Formula & Symmetry & Case & Functional & Remark & Result & expt. \\
\hline
P$_2$Se$_5$ & #14 & at the r2SCAN+rVV10 geometry & PBE0 & - & calculated band gap 2.7 eV & - \\
rock-salt CaTe & - & - & rev-vdW-DF2 & - & volume 32 Å³/atom & volume = 31.93 Å³/atom (diffraction) \\
B2 YRh & #221 & - & r²SCAN0 & - & volume 20 Å³/atom & volume = 19.77 Å³/atom (diffraction) \\
tetragonal AgInS$_2$ & - & - & r²SCANh & - & formation energy -0.6 eV/atom & - \\
BaFeF$_4$ & #36 & - & r²SCAN+D3 & in its own antiferromagnetic order & magnetic moment 0.0 μB/atom & - \\
CrCl$_2$ & #58 & - & rVV10 & in its own antiferromagnetic order & magnetic moment 0.0 μB/atom & - \\
LiBaB9O15 & R-3c & on the r2SCAN structure & G0W0 and the Bethe-Salpeter equation, for the lowest exciton, which may be dark or indirect & - & calculated optical gap 7.89 eV & - \\
Fe7C3 & Pnma & - & rev-vdW-DF2 & - & spin moment of Fe 1.81 μB & - \\
ThOS & #129 & - & r²SCAN & - & lattice constant c 6.775 Å & a = 3.96, c = 6.75 Å (PbFCl type) \\
Na$_2$Ti$_3$O$_7$ & #11 & - & HSEsol & the highest of several in any direction & LO phonon at Γ 995 cm⁻¹ & - \\
SnGeS3 & P21/c & - & r²SCAN, corrected for spin-orbit coupling & - & formation energy -0.4 eV/atom & - \\
hcp Tm & - & - & r²SCANh & - & lattice constant a 3.533 Å; lattice constant c 5.696 Å & a = 3.538, c = 5.555 Å \\
RbInS2 & C2/c & - & PBE0 & - & formation energy -1.1 eV/atom & - \\
NiWO$_4$ & #13 & - & LAK & - & formation energy -2.2 eV/atom & formation enthalpy = -1128 kJ/mol (298 K) \\
spinel CdCr$_2$O$_4$ & - & - & rVV10 & - & spin moment of Cr 2.36 μB & - \\
orthorhombic perovskite TbFeO$_3$ & - & - & r²SCAN+rVV10 & in its own antiferromagnetic order; 4f moments left out & magnetic moment 0.0 μB/atom & - \\
La$_2$O$_2$Te & #139 & - & optB88-vdW & - & volume 22 Å³/atom & volume = 22.26 Å³/atom (diffraction) \\
γ-InSe & R3m & - & r²SCAN & - & lattice constant a 4.043 Å; lattice constant c 26.097 Å & a = 4.001 Å (γ, single crystal) \\
triclinic CuWO$_4$ & - & - & HSE & - & lattice constant a 4.796 Å; lattice constant b 4.875 Å; lattice constant c 5.947 Å; cell angle α 87.46 degrees; cell angle β 80.41 degrees; cell angle γ 86.18 degrees & a = 4.71, b = 5.845, c = 4.888 Å (on the paper's own axes) \\
tetragonal CsO$_2$ & #139 & - & r²SCAN & - & formation energy -0.9 eV/atom & formation enthalpy = -141.46 kcal/mol for Cs2O4 \\
TiS$_3$ & #11 & - & revTPSS & it relaxed far from the starting structure & formation energy -1.1 eV/atom & - \\
wulfenite (PbMoO4) & I41/a & on the r2SCAN structure & DD-RSH-CAM with spin-orbit coupling & - & calculated band gap 4.4 eV & - \\
Sc$_3$CrO$_6$ & #148 & - & DFT-LDA & the highest of several in any direction & LO phonon at Γ 724 cm⁻¹ & - \\
VMoO$_5$ & #85 & - & HSEsol & - & formation energy -2.2 eV/atom & - \\